When Zr2TiRh3 (Immm) (+3% uniaxial strain along [001]) is calculated with r2SCAN meta-GGA, the cell volume per atom is 17.2 A^3/atom.
When LaFI2 (R3m, #160) is calculated with SevenNet-0+D3(BJ) (machine-learned potential), the cell volume per atom is 30.7 A^3/atom.
We ran SCAN+rVV10 on Ag6GeSO8 (I41/amd, #141) and found that its cell volume per atom is 13.6 A^3/atom. In the lab, it shows a volume of 14.42 Å³/atom (diffraction).
When CuCdAlS3 (Cm, #8) is calculated with SevenNet-l3i5 (machine-learned potential), the cell volume per atom is 21.0 A^3/atom.
We ran r2SCAN meta-GGA on Be2Sn2P3Sb (C2, #5) and found that its cell volume per atom is 21.7 A^3/atom.
We ran LAK on SrAl2P2 (P63/mmc, #194) and found that its cell volume per atom is 23.1 A^3/atom.
We ran GGA-PBEsol on ZnLuAlTe4 (I-4, #82) and found that its cell volume per atom is 33.3 A^3/atom.
We ran TPSS on epsilon-tantalum(III) nitride (P-62m, #189) and found that its cell volume per atom is 11.5 A^3/atom. In experiments on it, the volume is 11.34 Å³/atom (diffraction).
When GeMg4O5 (I4/mmm, #139) (at a pressure of 10 GPa) is calculated with r2SCAN meta-GGA, the cell volume per atom is 9.6 A^3/atom.
When tetrabromomethane phase II is calculated with r2SCAN+D3(BJ), the cell volume per atom is 30.0 A^3/atom. As measured, it has a volume of 31.88 Å³/atom (diffraction).
We ran MACE-MPA-0 (machine-learned potential) on Ca3Au2Zn2Sb4 (P-3m1) and found that its cell volume per atom is 26.1 A^3/atom.
We ran MACE-MPA-0 (machine-learned potential) on fergusonite yttrium orthoniobate (C2/c, #15) and found that its cell volume per atom is 12.9 A^3/atom. When it is measured, the volume is 12.36 Å³/atom (diffraction).
We ran DFT-LDA on PbHgS2 (P3m1) (at 2 GPa) and found that its cell volume per atom is 27.3 A^3/atom.
When CrMn2Pd (Fm-3m) is calculated with MS-B86bl, the cell volume per atom is 15.6 A^3/atom.
We ran GGA-PBEsol on W2NbGe2 (P4/mbm, #127) and found that its cell volume per atom is 15.6 A^3/atom.
When CsRbPtC2 (P3m1) is calculated with MS0, the cell volume per atom is 28.4 A^3/atom.
When Pd6Te5S (R32, #155) is calculated with SevenNet-0 (machine-learned potential) (remark: doubtful: it relaxed to a cell whose proportions differ from the given one's by over 8%), the cell volume per atom is 21.3 A^3/atom.
When HfSiC2 (R3m) is calculated with r2SCAN meta-GGA, the cell volume per atom is 13.1 A^3/atom.
We ran DFT-LDA on gold (I4/mmm, #139) and found that its cell volume per atom is 17.0 A^3/atom. Experimentally, Au (Fm-3m) has a volume of 16.88 Å³/atom (293 K, diffraction).
When Na2Al2As3 (P21/c, #14) is calculated with r2SCAN meta-GGA, the cell volume per atom is 22.7 A^3/atom. When it is measured, the volume is 22.70 Å³/atom (diffraction).
We ran vdW-DF-cx on Cu2Al3 (P-3m1, #164) (+1.6% uniaxial deformation along [1-100]) and found that its cell volume per atom is 15.0 A^3/atom.
We ran MACE-MPA-0+D3(BJ) (machine-learned potential) on C6F15P (R-3, #148) (at a pressure of 1.5 GPa) and found that its cell volume per atom is 12.3 A^3/atom. In experiments on C6F15P (R-3) at ambient pressure, the volume is 12.85 Å³/atom (100 K, diffraction).
We ran PET-MAD-S 1.6 (machine-learned potential) on HfAgZn6 (P4/mmm, #123) and found that its cell volume per atom is 15.4 A^3/atom.
When AlGa5N5As (P3m1, #156) is calculated with rev-vdW-DF2, the cell volume per atom is 13.1 A^3/atom.
We ran HISS on Ni4AgSe8 (F-43m) (+2.4% uniaxial strain along [111]) and found that its cell volume per atom is 20.0 A^3/atom.
When YLu5Ru4Ni2 (I4/mmm) (at 4.5 GPa) is calculated with HSE06 hybrid DFT, the cell volume per atom is 17.8 A^3/atom.
We ran OFR2 on AgCu5 (R32, #155) and found that its cell volume per atom is 12.3 A^3/atom.
We ran r2SCAN meta-GGA on Rb2AgCoCl6 (P-3m1, #164) and found that its cell volume per atom is 27.3 A^3/atom.
We ran GGA-PBEsol on CeBiTe (P4/nmm, #129) (ε_biax = -1.5% in the (100) plane) and found that its cell volume per atom is 29.2 A^3/atom.
When La4CuO7 (C2/m) (-0.8% uniaxial strain along [100]) is calculated with GGA-PBEsol, the cell volume per atom is 14.7 A^3/atom.
When Co7Ni2Cu (P3m1) is calculated with SevenNet-l3i5 (machine-learned potential), the cell volume per atom is 10.9 A^3/atom.
When Ca2Zn2S3Se (P3m1, #156) is calculated with PET-MAD-S 1.6 (machine-learned potential), the cell volume per atom is 26.0 A^3/atom.